Q: What does r2SCAN give for tetragonal Ag9Cu(110) (space group P4/mmm) (4.1-Å-thick slab) (remark: doubtful)?
A: The density of states within about 0.2 eV of the Fermi level is 0.238 states/eV per atom.

Q: What does HSE06 give for orthorhombic Ca2Pd3(110) (space group Cmce) (9.4-Å-thick slab) (remark: doubtful: it includes the strain energy of another functional's geometry)?
A: The surface energy is 1.07 J/m².

Task: estimate the optB86b-vdW result for the (11-20) surface of LaNiCu2 (space group R3m) (8.2 Å film).
Answer: work function 3.60 eV

Task: estimate the PBEsol result for a (001) film of ZrWSi (about 8 Å thick (on the ordered crystal's own axes), with Hf for the outermost Zr).
Answer: density of states within about 0.2 eV of the Fermi level 0.638 states/eV per atom

Task: estimate the HSE06 result for a neutral niobium-on-tantalum antisite defect (Nb_Ta) (site 2 of 2) in trigonal N5NbTa2V2 (space group P3m1) (supercell size: 40 atoms, reference: pure elements) (remark: doubtful: it includes the strain energy of another functional's geometry).
Answer: formation energy 0.01 eV

Q: What does HSE06 give for tetragonal AlMg4Pt5 (space group P4/mmm)?
A: The computed band gap is 0.00 eV.

Task: estimate the PBEsol result for the (010) surface of Pt5NiGeSi2 (space group Amm2) (5.8 Å film).
Answer: work function 5.27 eV

Task: estimate the r2SCAN result for cubic perovskite BaO3Ru.
Answer: reflectance at 589 nm 12.83 %, refractive index at 589 nm 1.947, extinction coefficient at 589 nm 0.500, refractive index at 193 nm 1.671 and extinction coefficient at 193 nm 0.959

Q: What does PBEsol give for tetragonal BaCo2Ge2(100) (space group I4/mmm) (7.9-Å-thick slab)?
A: The mean distance to the nearest neighbour is 2.479 Å, the distance between the film's outermost nuclei is 5.404 Å and the shortest distance between two atoms is 2.236 Å.

Q: What does WC give for trigonal Al4As3P(11-20) (space group P3m1) (7.9-Å-thick slab)?
A: The electron affinity is 3.87 eV.

Task: estimate the HSE06 result for trigonal Ga2Pt2Zn (space group P-3m1).
Answer: bulk modulus 149 GPa

Q: What does HISS give for orthorhombic Mg3S2Se(010) (space group Immm) (13.2-Å-thick slab)?
A: The ionization energy is 5.89 eV.

Task: estimate the HSE06 result for HP3-S2Si.
Answer: computed widest gap near the Fermi level 4.197 eV and computed gap between filled and empty levels 4.197 eV

Experimentally, CsAuO (I4/mmm) has a volume of 26.54 Å³/atom (diffraction).
Task: estimate the MACE-MPA-0 (machine-learned potential) result for CsAuO (space group I4/mmm).
Answer: volume 28.5 Å³ per atom

Task: estimate the r²SCAN+D4 result for the neutral hydrogen interstitial (H_i) in tetragonal B4GaP4Sb (space group I-4) (supercell size: 30 atoms, reference: pure elements) (remark: doubtful: it includes the strain energy of another functional's geometry).
Answer: formation energy 1.96 eV

Task: estimate the r2SCAN result for a substitutional sulfur impurity at the arsenic site (S_As) in triclinic Al3AsInSb3 (space group P1) (1 out of 4).
Answer: lattice constant a 4.383 Å, lattice constant b 7.472 Å, lattice constant c 7.508 Å, mean distance from the doped site to its 4 nearest neighbours 2.542 Å and change in volume per atom -0.064 %